DFT results

When Cl6 Li2 Te1 in P-31m (+4.5% uniaxial deformation along [1-100]) is calculated with rev-vdW-DF2, the strain energy is 4.972 meV/atom and the uniaxial stress (tension positive) is 1.448 GPa.

When the barium cobalt silver nitride Ba₂CoAgN₂ in Pmmm is calculated with GGA-PBEsol, the average volume per atom is 19.6 Å3/atom.

When Br1 In1 Se1 in P2₁/m is calculated with LDA (VWN) (remark: doubtful: it includes the strain energy of another functional's geometry), the ΔE relative to P63mc is 6.48 meV/atom.

We ran r²SCAN on Al1 In5 N4 P2 in P3m1 (+2% uniaxial deformation along [11-20]) and found that its density of states within about 0.4 eV of the Fermi energy is 0.076 states/eV per atom, its strain energy is 2.064 meV/atom and its uniaxial stress (tension positive) is 2.018 GPa.

When Al7 As6 Ga1 P2 in Pm ((100) biaxial strain, ε = -1%) is calculated with TASK, the direction-averaged hole mass mh (harmonic mean) is 0.326 m_e.

When L10 AuCu in P4/mmm (+1.6% uniaxial strain along [110]) is calculated with r²SCAN, the average volume per atom is 14.5 Å3/atom. In experiments on unstrained AuCu (P4/mmm), the volume is 14.39 Å³/atom (diffraction).

When intermetallic Mn₅Al₆ in Immm is calculated with GGA-PBEsol, the density of states within about 0.4 eV of the Fermi energy is 0.737 states/eV per atom, the near-EF spin polarization is -42.44 %, the GH is 52.50 GPa, the polycrystalline Young's modulus (Hill) is 138.4 GPa, the maximum spin magnetic moment on a single atom is 2.308 μ_B and the VRH Poisson's ratio is 0.318.

When Se5 Sn7 Te2 in R-3m (+1.12% [0001]/[1-100] shear strain) is calculated with r²SCAN, the strain energy is 0.530 meV/atom and the shear stress component is 0.524 GPa.

When CaInVF6 in P312 is calculated with LDA+U, the total magnetic moment per atom is 0.22 μB/atom.

We ran GGA-PBEsol on As4 Te1 Y5 in Immm (lattice fixed to that of Sc₅As₄Te) and found that its density of states within about 0.2 eV of the Fermi energy is 0.162 states/eV per atom.

When Rh4AuPb3 in P4/mmm is calculated with vdW-DF-cx, the computed Eg is 0.00 eV.

We ran BEEF-vdW on C₆H₁₁AuCl₂S₃ in P2₁2₁2₁ and found that its direction-averaged hole mass mh (harmonic mean) is 5.006 m_e.

When GaSbSe in Cm (at 1 GPa) is calculated with GLLB-SC, the electron effective mass is 0.57 m_e.

When C2 Cl4 N3 P1 in Cmcm is calculated with r2SCAN+D3(BJ), the average volume per atom is 19.3 Å3/atom.

When the calcium copper oxide CaCu₂O₃ in Cmmm is calculated with mTASK, the density of states within about 0.2 eV of the Fermi energy is 0.306 states/eV per atom.

We ran EAM (force field) on intermetallic Co₆AgCu in C2/m and found that its GH is 46.50 GPa, its polycrystalline Young's modulus (Hill) is 126.6 GPa, its VRH Poisson's ratio is 0.361, its longitudinal acoustic velocity (polycrystalline average) is 4.875 km/s, its speed of sound (shear waves, polycrystal) is 2.273 km/s and its Debye temperature from elastic constants is 331.8 K.

When intermetallic IrAgNi₂Al₄ in I4mm is calculated with r2SCAN-L, the average volume per atom is 13.4 Å3/atom.

We ran HSEsol on MnP-type NiSi in Pnma (+1.8% [001]/[100] shear strain) and found that its density of states within about 0.2 eV of the Fermi energy is 0.185 states/eV per atom.

When Cd1 Se3 Te1 Zn3 in Imm2 is calculated with GGA-PBEsol, the direction-averaged hole mass mh (harmonic mean) is 0.190 m_e and the total energy with respect to the R3m-ordered phase is 2.449 meV/atom.

When In5AlP3Sb3 in Amm2 (+2.4% uniaxial strain along [010]) is calculated with HSE06, the computed Eg is 0.00 eV.

When the hafnium tantalum titanium oxide HfTa₂TiO₈ in P2/m is calculated with AM05, the total magnetic moment per atom is 0.12 μB/atom.

We ran MACE-MPA-0+D3(BJ) (machine-learned potential) on the titanium palladium oxide TiPd₂O₆ in P-31m and found that its formation energy from the elements is -1.32 eV atom⁻¹.

We ran evGW0@r2SCAN on Br2 Cl1 Cs3 in P-3m1 and found that its computed Eg is 7.50 eV.

We ran vdW-DF3-opt2 on Ba1 Cu1 O1 S1 in Pmmm (+0.75% uniaxial deformation along [001]) and found that its average volume per atom is 20.0 Å3/atom.